DFT results

Formula; Symmetry; Case; Method; Remark; Volume [A^3/atom]; experimental value
eta-Cu2In; -; -; r2SCAN; -; 14.9; -
SrRu2Pb2; I4/mmm, tetragonal; -; r2SCAN; -; 24.4; -
Hf3NbO8; Cmmm; +1% uniaxial strain along [001]; MACE-MPA-0 (machine-learned potential); -; 10.8; -
RhGe2; Fm-3m, cubic; -; r2SCAN; -; 17.0; -
Fe5Co6Ga; Cmmm; -; MACE-MPA-0 (machine-learned potential); -; 11.7; -
Ta2Nb2MoP5; P-6m2; P-6m2 order with 0% unlike pairs; r2SCAN; -; 15.6; -
C8H6N2O2Te4; P-1, triclinic; at p = 8 GPa; rVV10; -; 11.4; -
Si5C3Ge2; P3m1, trigonal; -; rev-vdW-DF2; -; 14.2; -
Cd2Al2Se3Te2; P-3m1, trigonal; biaxial ε_∥ = -3%, (0001) plane; r²SCAN+D3(BJ); -; 26.0; -
beta-CeZnPO; -; biaxial ε_∥ = +0.75%, (10-10) plane; MACE-MPA-0 (machine-learned potential); -; 17.9; -
Pt3ZnPbSb; P1, triclinic; -; SevenNet-l3i5 (machine-learned potential); doubtful: it relaxed to a cell whose proportions differ from the given one's by over 8%; 20.2; -
BaAu4Se3; Cmcm, orthorhombic; -; r2SCAN; -; 24.1; -
MnB2 (manganese diboride); Pmmn, orthorhombic; -; r2SCAN; -; 7.8; MnB2 (P6/mmm): volume 7.92 Å³/atom (diffraction)
Hg3Zn5S6Te2; P3m1, trigonal; uniaxially strained by +0.5% along [0001]; HSE06; -; 24.4; -
MnCoGe; I4mm, tetragonal; -; PBEsol; -; 11.6; -
Sr2Os4GeP3; Amm2, orthorhombic; at p = 9 GPa; r2SCAN; -; 16.9; -